DFT results

compound & symmetry & system & functional & remark & energy of formation [eV per atom] & measured \\
\hline
Ga2Al2As3Sb & #156 & - & DFT-HSE06 & - & -0.5 & - \\
Ca2Ir4InSi3 & #115 & - & AM05 & - & -0.7 & - \\
ZrNb2Si2C5 & P3m1 & - & DFT-PBEsol & - & 0.1 & - \\
TlRbSn2O3 & #166 & - & DFT-r2SCAN & - & -1.3 & - \\
IrCo2CuAl4 & R-3m & - & DFT-PBEsol & - & -0.6 & - \\
Y5ScZn6 & #71 & - & PET-MAD-S 1.6 (machine-learned potential) & - & -0.4 & - \\
In5Ga3Sb8 & C2/m & - & SevenNet-0 (machine-learned potential) & - & 0.0 & - \\
LaPtSn2Si & I4mm & - & DFT-PBEsol & - & -0.7 & - \\
SiGe10C3 & #44 & - & PET-MAD-S 1.6 (machine-learned potential) & - & 0.6 & - \\
Ag2InAlSSe3 & #1 & - & PET-OMAD-S (machine-learned potential) & - & -0.5 & - \\
La5N4As & #71 & - & SevenNet-0 (machine-learned potential) & - & -1.3 & - \\
Zr6CSn & R-3 & - & DFT (LDA) & - & -0.4 & - \\
Cs3RbNa2BiAs & #156 & - & DFT-HSE06 & - & -0.4 & - \\
antiperovskite Sr3SnO & - & - & MACE-MPA-0+D3(BJ) (machine-learned potential) & - & -1.7 & - \\
Fe3In & #223 & - & DFT-r2SCAN & - & 0.2 & - \\
Ca8Pd5AuZn2 & #42 & Fmm2 site ordering, fraction of unlike pairs = 33% & SevenNet-l3i5 (machine-learned potential) & - & -0.6 & - \\
TiV4W & #216 & - & DFT-HSE06 & - & -0.1 & - \\
Ta4TiNbFe2 & #123 & - & MACE-MPA-0 (machine-learned potential) & - & -0.1 & - \\
HfTiNi2Ge4 & #99 & - & DFT-r2SCAN & - & -0.5 & - \\
CrIr2Ge & Fm-3m & - & TM & - & -0.1 & - \\
Cu6Pb & #166 & - & SCAN & doubtful: it includes the strain energy of another functional's geometry & 0.2 & - \\
NiCo3B2 & #42 & - & SOGGA & doubtful: it includes the strain energy of another functional's geometry & -0.3 & - \\
Y4CoPtPd & #10 & - & vdW-DF-cx & doubtful: it includes the strain energy of another functional's geometry & -0.6 & - \\
ordered Cd0.8Zn0.2Se & #166 & - & DFT (LDA) & doubtful: it includes the strain energy of another functional's geometry & -0.5 & - \\
GeH3F & #14 & - & rev-vdW-DF2 & - & -0.5 & - \\
Sc3AlO6 & #146 & - & DFT-PBEsol & - & -3.5 & - \\
ordered HgSe0.75S0.25 & #8 & - & r2SCAN+D4 & doubtful: it includes the strain energy of another functional's geometry & -0.2 & - \\
zirconium(IV) telluride (ZrTe2) & #166 & - & PET-OMAD-S (machine-learned potential) & doubtful: it includes the strain energy of another functional's geometry & -0.9 & ZrTe2 (P-3m1): formation enthalpy = -294.1 kJ/mol (powder, 298.15 K, fluorine combustion calorimetry) \\
Pb4S3Te & C2/c & - & PET-OMat-S (machine-learned potential) & - & -0.5 & - \\
Mg4Cd3Se5Te2 & R3m & - & DFT-HSE06 & doubtful: it includes the strain energy of another functional's geometry & -0.9 & - \\
Ta2Si6C7Ge & R3m & - & DFT-PBEsol & - & 0.0 & - \\
Mo3VSe8 & #25 & - & DFT-r2SCAN & doubtful: it includes the strain energy of another functional's geometry & -0.7 & - \\